Si2GeC [P-4m2]
functional: DFT (PBEsol)
volume: 14.9 Å^3/atom

RuCuAl4 [P4/nmm]
functional: r²SCAN+SOC
remark: doubtful: it includes the strain energy of another functional's geometry
heat of formation: -0.28 eV/atom

(110)-oriented YScN<sub>2</sub> surface [P4/mmm], 14.2 Å thick film
functional: revPBE
electron affinity: 2.92 eV

BaSrTi2O6 [Fm-3m]
functional: GW (G₀W₀@PBE)
calculated band gap: 3.29 eV
experiment: Ba0.5Sr0.5TiO3 (alloy, Pm-3m): optical gap = 3.05 eV (film, spin-coated at 5500 rpm on Si, annealed at 850 C, Tauc plot from reflectance)

K<sub>4</sub>Li<sub>2</sub>AsP [Amm2], neutral v<sub>Li</sub> defect, -3% biaxial strain in the (001) plane of the ordered structure, 32-atom supercell
functional: DFT (PBE)
remark: doubtful
total magnetization of the cell: 1 μ_B

HfNbTiGeO<sub>8</sub> [P222]
functional: rev-vdW-DF2
remark: doubtful: it includes the strain energy of another functional's geometry
excess enthalpy over a mechanical mixture of P422 HfNbTi<sub>2</sub>O<sub>8</sub> and P422 HfNbGe<sub>2</sub>O<sub>8</sub>: -23.10 meV/atom

(110)-oriented TaNb surface [Pm-3m], 7.0 Å thick film
functional: WC
remark: doubtful: it includes the strain energy of another functional's geometry
γ<sub>surf</sub>: 2.42 J m⁻²

SnPtS<sub>2</sub>Se<sub>2</sub> [Pm]
functional: PET-MAD-S 1.6+D3(BJ) (machine-learned potential)
remark: without LO-TO splitting
top zone-centre optical mode: 311 cm⁻¹

aluminum antimonide (AlSb), (110) surface, 17.4 Å thick film
functional: RPBE+D3
ionization potential (IP): 4.76 eV
experiment: ionisation energy = 5.22 eV ((110) face)

(100)-oriented BaSrRuO<sub>4</sub> surface [I4mm], 3.9 Å thick film
functional: DFT (PBEsol)
γ<sub>surf</sub>: 0.85 J m⁻²

copper metasilicate (CuSiO<sub>3</sub>) [Cm]
functional: DFT (PBEsol)
D(E) averaged from about 0.4 eV below to about 0.4 eV above E<sub>F</sub>: 0.427 states/eV per atom
spin polarization around the Fermi energy: -43.43 %
maximum local spin moment: 0.470 μ_B

PtNiSi2 [Pmc21], (010) surface, 5.8 Å film
functional: DFT (PBEsol)
γ<sub>surf</sub>: 2.29 J m⁻²

HfZr<sub>3</sub>O<sub>8</sub> [P-42m], Nb<sub>Zr</sub> defect (site 1 of 2), site fraction 1/6
functional: DFT (PBE)
total magnetization of the cell: 1 μ_B

TaMoS<sub>2</sub>Te<sub>2</sub> [P3m1]
functional: PBE+D3(BJ)
remark: doubtful
D(E) averaged from about 0.4 eV below to about 0.4 eV above E<sub>F</sub>: 0.454 states/eV per atom

Tl<sub>6</sub>SeI<sub>5</sub> [Imm2], pair in the far arrangement
functional: DFT (LDA)
remark: doubtful
total magnetization of the cell: 0.000 μ_B
maximum local spin moment: 0.000 μ_B

TiSnSi<sub>2</sub>O<sub>8</sub> [P3]
functional: rigid-ion Morse (force field)
maximum zone-centre vibrational frequency of the computational cell: 1056 cm⁻¹